DFT results

LaY$_{3}$Sb$_{2}$Se$_{2}$ (space group #6), ε$_{biax}$ = -1.5% in the (100) plane, all other strains zero
functional: HSE06
calculated band gap: 0.00 eV

CdB$_{2}$TiO$_{6}$ (space group #148)
functional: r²SCAN+rVV10
conduction-band effective mass: 2.40 m_e

TaSi (space group #62), uniaxially strained by +1% along [001]
functional: OFR2
cell volume per atom: 15.1 Å³/atom

TlNbO3 (space group R3m)
functional: PBEsol
direction-averaged optical dielectric constant: 6.987
long-wavelength refractive index n$_{∞}$ averaged over polarisation directions: 2.643

K$_{6}$O$_{2}$S (space group #162), under an applied pressure of 3 GPa
functional: PBEsol
calculated direct band gap: 1.109 eV

YInTe2 (space group R-3m)
functional: HSE06
calculated band gap: 0.42 eV

La$_{3}$YC$_{8}$ (space group #71)
functional: r2SCAN
density ρ: 5.090 g/cc
average nearest-neighbor distance ⟨d$_{NN}$⟩: 1.725 Å
cell length a: 5.509 Å
length of lattice vector b: 6.482 Å
lattice constant c: 10.99 Å
Y–neighbour distance averaged over the 10 closest atoms: 2.735 Å

KLiS (space group P-6m2)
functional: HSE06+BSE
exciton binding energy (lowest direct state): 0.499 eV
first bright exciton energy E$_{X}$: 3.249 eV
BSE refractive index at 589 nm: 2.157

ordered Sr$_{0.25}$Ca$_{0.75}$O (space group #215)
functional: r2SCAN
static relative permittivity: 6.8

Rb$_{2}$MnCl$_{5}$Br (space group #107)
functional: r2SCAN
remark: doubtful
m$_{h}$* (harmonic average over directions): 1.313 m_e

rhombohedral aluminum carbide, uniaxially strained by -3% along [1$\bar{1}$00]
functional: optB88-vdW
cell volume per atom: 11.4 Å³/atom
observed: unstrained Al4C3 (R-3m): volume = 11.42 Å³/atom (diffraction)

ZrSi2C3 (space group Imm2)
functional: LDA
E$_{f}$: -0.02 eV/atom

In3NAs2 (space group P3m1)
functional: HSE06
calculated band gap: 0.00 eV

scheelite hafnium germanate
functional: PET-MAD-S 1.6 (machine-learned potential)
cell volume per atom: 10.3 Å³/atom
observed: volume = 10.34 Å³/atom (diffraction)

Au$_{2}$CuAl (space group #123)
functional: PET-OMAD-S (machine-learned potential)
E$_{f}$: -0.26 eV/atom

calcium titanate (CaTiO$_{3}$) (space group #74)
functional: r²SCAN+D3(BJ)
cell volume per atom: 11.1 Å³/atom
observed: CaTiO3 (Pnma): volume = 11.18 Å³/atom (diffraction)